First-principles data

* zincblende copper(I) chloride in F-43m, No. 216: HSE calculated Eg (direct) 2.448 eV [experiment: band gap = 3.4 eV (direct)]
* TiNF in F-43m: HSE calculated Eg (direct) 3.758 eV
* ZrTiSe4, isolated sheet, with the lattice vectors of HfZrSe4: HSE (remark: doubtful: the step to a band edge, which was taken from another method's bands, may not hold here) calculated Eg (direct) 0.795 eV
* PbAu2S3 in Cc, No. 9: HSE06@PBE calculated Eg (direct) 0.849 eV
* InPO4 in P3121, on the lattice of InAsO4: HSE06@PBE calculated Eg (direct) 5.127 eV
* GaInN2 in I-42d, No. 122, with the lattice vectors of InAlN2: GGA-PBE calculated Eg (direct) 0.523 eV [experiment: In0.5Ga0.5N (alloy, wurtzite, P63mc): band gap = 1.75 eV (film, 295 K, optical absorption)]
* CdMgSSe in R3m, No. 160, uniaxially strained by +2.4% along [0001]: HSE06@PBE calculated Eg (direct) 2.536 eV
* In4P3As in Cm, No. 8, +1% (010) biaxial strain: r²SCAN calculated Eg (direct) 0.649 eV
* alpha-silicon nitride, +2.4% biaxial (0001) strain at constant perpendicular cell length: GGA-PBE calculated Eg (direct) 4.215 eV [experiment: unstrained Si3N4 (P31c): optical gap = 5.6 eV (powder, diffuse reflectance edge)]
* ScInO3 in P3m1, No. 156: GW (G0W0 from PBE) calculated Eg (direct) 3.384 eV
* MoWSe4 in P-6m2, No. 187, shear strain of +3.6% between the [1-100] and [11-20] directions: GGA-PBEsol calculated Eg (direct) 1.328 eV [experiment: unstrained MoWSe4 (alloy, P63/mmc): smallest direct gap = 1.56 eV (optical absorption at room temperature)]
* HgCdS2 in P3m1, No. 156, uniaxially strained by -1% along [0001]: HSE06@PBE calculated Eg (direct) 1.162 eV
* WMoSe3S in P3m1: r2SCAN+rVV10 calculated Eg (direct) 1.111 eV
* rutile tin dioxide: HSE calculated Eg (direct) 2.270 eV [experiment: band gap = 3.6 eV (bulk)]
* B2AsSb in P-4m2: GGA-PBEsol calculated Eg (direct) 0.808 eV
* TaYLa2O7 in Cmmm, No. 65: HSE calculated Eg (direct) 4.792 eV